[revTPSS] Al2 B1 Ga1 N4 (I-42m, no. 121), (100) biaxial strain, ε = -0.8%: me* = 0.39 mₑ
[DFT-PBE] Ga1 N3 Sc2 (I4/mmm, no. 139), -1.5% [001] uniaxial strain: calculated minimum direct band gap = 0.444 eV
[DFT (LDA)] Lu1 O8 V2 Y1 (I-4m2, no. 119): volume = 12.4 Å³ per atom
[HSE06@PBE] Ga1 In1 N2 (P3m1, no. 156), (0001) in-plane biaxial strain of +2.4%, no out-of-plane cell relaxation: calculated band gap = 1.18 eV; vs experimental value: In0.5Ga0.5N (alloy, wurtzite, P63mc): band gap = 1.75 eV (film, 295 K, optical absorption)
[DFT-PBEsol] Pd (palladium) (Fm-3m, no. 225): bulk modulus B0 = 208 GPa; vs experimental value: bulk modulus = 176 GPa (polycrystal)
[GW (G0W0 from PBE)] zinc-blende InP (F-43m): calculated minimum direct band gap = 1.288 eV; vs experimental value: band gap = 1.35 eV (cubic (-43m))
[DFT (LDA)] zinc-blende ZnSe (F-43m): C44 = 42.73 GPa, Voigt-Reuss-Hill Poisson ratio ν_VRH = 0.311, speed of sound (longitudinal, polycrystalline) = 4.515 km s⁻¹, transverse sound velocity vt of the polycrystalline aggregate = 2.362 km s⁻¹, Debye characteristic temperature from elastic data = 282.4 K; vs experimental value: C44 = 40.7 GPa (cubic, single crystal, 298 K), Poisson's ratio = 0.28 (sphalerite, CVD material), longitudinal speed of sound = 4.27 km/s (298 K), transverse speed of sound = 2.46 km/s, Debye temperature = 270 K (calorimetric, T to 0 limit, from fit to heat capacity data)
[revTPSS] InGaBAs3 (Imm2) (remark: doubtful: it includes the strain energy of another functional's geometry): heat of formation = 0.07 eV/atom
[DFT-PBEsol] Si5 Sn1 (I-4m2, no. 119): volume = 17.3 Å³ per atom
[PBE+D3] B2 N1 P1 (Amm2, no. 38), -3% [100] uniaxial strain: strain energy = 14.02 meV/atom, longitudinal stress in uniaxial tension (+) or compression (−) = -14.32 GPa
[DFT-r2SCAN] L12 LaPd3: wavenumber of the lowest-lying optical phonon at the Brillouin zone centre (negative if imaginary) = 94.24 cm-1, λ = 0.123, conduction-electron mean free path at 300 K = 25.99 nm
[PET-OMat-S (machine-learned potential)] hcp yttrium, (0001) in-plane biaxial strain of +1.5%, no out-of-plane cell relaxation: wavenumber of the lowest-lying optical phonon at the Brillouin zone centre (negative if imaginary) = 80.76 cm-1
[EAM (force field)] PtAu (P4/mmm): mixing energy relative to Pt and Au in the Fm-3m structure = 47.12 meV/atom
[MACE-MPA-0 (machine-learned potential)] rutile GeO2 (P42/mnm): volume = 9.7 Å³ per atom; vs experimental value: volume = 9.23 Å³/atom (diffraction)
[rSCAN] C2 Mo1 W1 (P-3m1, no. 164) (remark: doubtful): average Fermi velocity = 3.685 10⁵ m/s
[PBE+D3(BJ)] Cl1 H3 Li4 (Pm-3m, no. 221) (remark: doubtful): hole effective mass (harmonic mean over directions) = 1.441 mₑ